DFT results

RbNaMg2P2 (space group #99) by TPSS (remark: doubtful) => hole mass (harmonic mean over directions) 0.745 m_e
Sr3Bi2 (space group #164) by r2SCAN meta-GGA => lowest optical phonon at the zone centre (negative if imaginary) 55.95 cm⁻¹
BaZrO3 (space group I4/mcm), +1.5% shear strain between [110] and [001] by r²SCAN+D3(BJ)-ATM => lowest optical phonon at the zone centre (negative if imaginary) 17.00 cm⁻¹, mean electronic relative permittivity 4.487, long-wavelength refractive index (mean over directions) 2.118; vs experiment: unstrained BaZrO3 (Pm-3m): electronic permittivity = 4
CaMgPb (space group #129), 2 GPa by r2SCAN meta-GGA => density of states within about 0.2 eV of the Fermi level 0.086 states/eV per atom
KNa2Sc3Se6 (space group Cm) by r2SCAN meta-GGA => static dielectric constant 15.5
RuNiCu2Al4 (space group #47) by r2SCAN meta-GGA => volume 12.7 Å³ per atom
ScInPbBr6 (space group #149) by DFT-LDA => bulk modulus 23 GPa
Ti3Cu (space group #223) by OFR2 (remark: doubtful: it includes the strain energy of another functional's geometry) => formation energy -0.05 eV per atom
Zn2Si (space group #164) by WC => density of states within about 0.2 eV of the Fermi level 0.311 states/eV per atom, mean Fermi velocity 12.75 10⁵ m/s
CaCo2Si2 (space group #139) by MACE-MPA-0 (machine-learned potential) => volume 15.1 Å³ per atom
Ge3S5Se (space group Cm), +1% biaxial strain in the (001) plane by r²SCAN+rVV10 => energy relative to the unstrained cell 1.109 meV/atom, mean in-plane stress, positive in tension 0.857 GPa
wolframite-type ZnWO4 by HSE06 hybrid DFT => lowest optical phonon at the zone centre (negative if imaginary) 84.55 cm⁻¹
CdI2-type NiO2 by HSE06+D3(BJ) => theoretical smallest direct gap 2.909 eV
InGaS3 (space group #36), biaxially strained by -1.5% in the (010) plane by r²SCAN+D3(BJ) => longest distance from Ga to its first shell of neighbours 2.332 Å, strain normal to the (010) plane 1.217 %
AgCNS (space group Pnnm) by DD-RSH-CAM => theoretical smallest direct gap 4.965 eV
NaCdAs (space group #187) by DFT-LDA => volume 24.7 Å³ per atom; vs experiment: NaCdAs (Pnma): volume = 22.71 Å³/atom (diffraction)